| crystal | symmetry | case | theory | remark | result | measured |
|---|---|---|---|---|---|---|
| cubic NiCu3 | Pm-3m, No. 221 | lattice fixed to that of PtCu3 | DFT (LDA) | - | avg. Fermi velocity vF 4.014 10⁵ m/s; largest local spin magnetic moment μ_spin 0.000 μB | - |
| trigonal Te | P3121, No. 152 | (0001) in-plane biaxial strain of -2% | PBE+D3+SOC | - | cell volume per atom 33.0 A^3/atom | unstrained Te (P3221): volume = 33.77 Å³/atom (diffraction) |
| B3 HfN | - | pressurized to 5 GPa | DFT-r2SCAN | doubtful | avg. Fermi velocity vF 8.042 10⁵ m/s | - |
| MnRuCo2Pb2 | P-3m1 | +1.5% uniaxial strain along [1-100] | DFT-r2SCAN | - | calculated band gap Eg 0.00 eV | - |
| ZrMoS4 | P2/m | at 4 GPa | rev-vdW-DF2 | - | cell volume per atom 18.0 A^3/atom | - |
| Ni5Si3 | Cmmm | - | MACE-MPA-0 (machine-learned potential) | - | polycrystalline shear modulus in the Voigt-Reuss-Hill approximation 72.26 GPa; modulus of elasticity (Hill average) 191.6 GPa; ν_VRH 0.326; polycrystalline longitudinal sound velocity 6.261 km s⁻¹; polycrystalline shear wave velocity 3.182 km s⁻¹; ΘD (elastic) 477.6 K | Ni5Si3 (phase not stated): Young's modulus = 176.58 GPa |
| tetragonal LiSbO2 | P4mm, No. 99 | - | rev-vdW-DF2 | doubtful | c-axis length 4.060 Å | - |
| hexagonal ScNbAs2 | P-6m2, No. 187 | - | DFT-PBEsol | doubtful | polycrystalline shear modulus in the Voigt-Reuss-Hill approximation 60.47 GPa; modulus of elasticity (Hill average) 156.1 GPa; elastic tensor component C11 165.5 GPa; elastic tensor component C12 98.15 GPa; elastic tensor component C13 96.99 GPa; elastic tensor component C33 209.9 GPa | - |
| hexagonal PbTe | P63/mmc, No. 194 | - | DFT-PBEsol | - | cell volume per atom 41.5 A^3/atom | PbTe (Fm-3m): volume = 33.60 Å³/atom (diffraction) |
| rhombohedral MgTe2 | R-3m, No. 166 | - | PET-MAD-S 1.6 (machine-learned potential) | - | cell volume per atom 32.4 A^3/atom | MgTe2 (Pa-3): volume = 28.89 Å³/atom (diffraction) |
| orthorhombic TiV2NbO8 | Cmmm, No. 65 | [100] axis strained uniaxially by -1.5% | DFT-PBE | - | cell volume per atom 10.6 A^3/atom | - |
| monoclinic ZrSiO4 | P2/c, No. 13 | pressurized to 3 GPa | DFT-PBE | - | cell volume per atom 11.3 A^3/atom | ZrSiO4 (I41/amd) at ambient pressure: volume = 10.94 Å³/atom (diffraction) |